Simulation summary

[PBE] HfSi [Fm-3m]: volume = 19 Å³ per atom [experiment: HfSi (Pnma): volume 16.97 Å³/atom (diffraction)]
[HSE06] orthorhombic BaCdO2 [Pnma]: volume = 17 Å³ per atom [experiment: volume 16.86 Å³/atom (diffraction)]
[r²SCAN] rhombohedral TiV(BO3)2 [R-3]: volume = 9 Å³ per atom
[r2SCAN+rVV10] Tl2HfBr6 [P4/mnc]: volume = 31 Å³ per atom